First-principles data

| crystal | space group | method | remark | ΔE_f [eV/atom] | measured |
|---|---|---|---|---|---|
| Au2CaSi2 | #139 | PET-MAD-S 1.6 (machine-learned potential) | - | -0.50 | - |
| Sr3In2O6 | I4/mmm | SevenNet-0 (machine-learned potential) | - | -2.21 | - |
| ZnBa4O5 | #79 | LDA | doubtful: it includes the strain energy of another functional's geometry | -2.52 | - |
| AuKCsAs | #40 | PET-MAD-S 1.6 (machine-learned potential) | - | -0.60 | - |
| In2ScBN4 | #12 | RPA@r2SCAN | - | 0.06 | - |
| ordered In0.2Al0.8Sb | #82 | LDA | - | -0.18 | - |
| B11 TiAg | #129 | LDA | - | -0.09 | formation enthalpy -3.199 kJ/mol (powder, direct synthesis calorimetry) |
| YInSc2N4 | #10 | N12 | - | -1.12 | - |
| Nb3S5Te | #8 | rev-vdW-DF2 | doubtful: it includes the strain energy of another functional's geometry | -1.08 | - |
| Ga4HgAs4Te | #160 | GGA-PBEsol | - | -0.23 | - |
| LiSiNO | #59 | SCAN+rVV10 | - | -1.92 | - |
| Bi2CaS4 | #63 | r²SCAN | - | -0.98 | - |
| LiBaP | P63/mmc | GGA-PBEsol | - | -0.95 | - |
| Ag3In | I4/mmm | MS-PBEl | - | -0.07 | - |
| RuLu | #221 | PET-OMAD-S (machine-learned potential) | - | -0.37 | - |
| CuPdSr2 | #160 | WC | - | -0.31 | - |
| MgGeAsP | #24 | MACE-MPA-0 (machine-learned potential) | - | -0.29 | - |
| Ag5Mg | R32 | PET-MAD-S 1.6 (machine-learned potential) | - | -0.08 | - |
| MgGeF4 | Amm2 | r²SCAN | - | -2.76 | - |
| BaPdSbO6 | P312 | SevenNet-0 (machine-learned potential) | - | -1.42 | - |
| Hf2Y | #166 | optPBE-vdW | - | 0.12 | - |
| Ga2CuAuTe4 | #121 | WC | doubtful: it includes the strain energy of another functional's geometry | -0.17 | - |
| Sn2CdO2Cl2 | C2/m | LDA | - | -1.40 | - |
| GaRbSbH | #156 | r2SCAN+D3(BJ) | doubtful: it includes the strain energy of another functional's geometry | -0.42 | - |
| SnCdAg2S2Se2 | #42 | BEEF-vdW | - | -0.37 | - |
| Ba2ZnGe | Amm2 | MACE-MPA-0 (machine-learned potential) | - | -0.39 | - |
| ordered PtS0.25Se1.75 | #156 | r2SCAN+D3(BJ) | - | -0.45 | - |
| copper metaborate | #15 | SCAN | not the ground state; doubtful: it includes the strain energy of another functional's geometry | -2.09 | - |
| CGe6Si | #156 | PET-MAD-S 1.6 (machine-learned potential) | - | 0.30 | - |
| LiBO2 | I-42d | SevenNet-0 (machine-learned potential) | - | -2.42 | LiBO2 (P21/c): formation enthalpy -1019.2 kJ/mol (298.15 K) |
| ZrAgIn2 | P4/mmm | TM | - | -0.33 | - |
| Mg2BaSeS2 | #71 | LDA | - | -1.70 | - |